Crystal, Symmetry, System, Functional, Remark, Result, lab value
Mn2SeTe, Cm, under biaxial strain of +1% in the (010) plane, PET-OMat-S (machine-learned potential), doubtful, "energy relative to the unstrained cell 1.251 meV/atom; mean in-plane stress, positive in tension 0.618 GPa", -
AgAlF5K, Pmmm, -, PBEsol, -, volume 15.0 Å³ per atom, -
GaVC2, P63mc, -, PBEsol, -, lattice constant a 3.294 Å; lattice constant c 10.00 Å; density 5.113 g/cm³; mean distance to the nearest neighbour 1.906 Å, -
AlNbO6Pb2, P4/mmm, -, LDA, -, volume 11.9 Å³ per atom, -
TiNbC2, R-3m, -, PBE, -, energy of formation -0.79 eV per atom, -
AsBr2Ge2Rb, P-6m2, -, r²SCAN, -, energy of formation -0.61 eV per atom, -
CoNiAl2, Pm, -, PET-OMat-S (machine-learned potential), -, shear modulus (Hill average) 56.74 GPa; Young's modulus (Hill average) 150.5 GPa; Poisson's ratio (Hill average) 0.326; longitudinal speed of sound in a polycrystal 6.180 km/s; transverse speed of sound in a polycrystal 3.139 km/s; elastic Debye temperature 452.9 K, -
Ga5In3Se5Te3, P3m1, under biaxial strain of -3% in the (0001) plane, PBE+D3(BJ), -, strain normal to the (0001) plane 1.826 %, -
Ge3Sn, P3m1, -, rSCAN, doubtful, density of states within about 0.2 eV of the Fermi level 0.047 states/eV per atom, -
cadmium gallate (CdGa2O4), I-4, 4 GPa, PBE0@PBE, -, theoretical smallest direct gap 4.179 eV, "CdGa2O4 (Fd-3m) at ambient pressure: band gap 3.5 eV (powder, diffuse reflectance)"
cubic silver tantalate, -, "-3% biaxial strain parallel to (001), zero out-of-plane strain", PBEsol, -, mean distance to the nearest neighbour 2.089 Å; shortest distance from Ag to its first shell of neighbours 2.713 Å; longest distance from Ag to its first shell of neighbours 2.755 Å, -
BiO3Rb, Pm-3m, "ε_[110] = -1.6%, uniaxial", PET-OMat-S (machine-learned potential), -, volume 16.2 Å³ per atom, -
AgCuAu2Sn2, Cmcm, "+2.4% biaxial strain in the (001) plane, other dimensions held", PET-OMat-S (machine-learned potential), -, "energy relative to the unstrained cell 11.80 meV/atom; mean in-plane stress, positive in tension 3.631 GPa", -
C2SiTi, P63mc, under biaxial strain of -0.8% in the (11-20) plane, PBE, -, lowest optical phonon at the zone centre (negative if imaginary) 80.21 cm⁻¹, -
HfO4Pb, Cmmm, -, MACE-MPA-0 (machine-learned potential), -, volume 13.7 Å³ per atom, -
C3Si, R3m, -, r²SCAN, -, energy of formation 0.39 eV per atom, -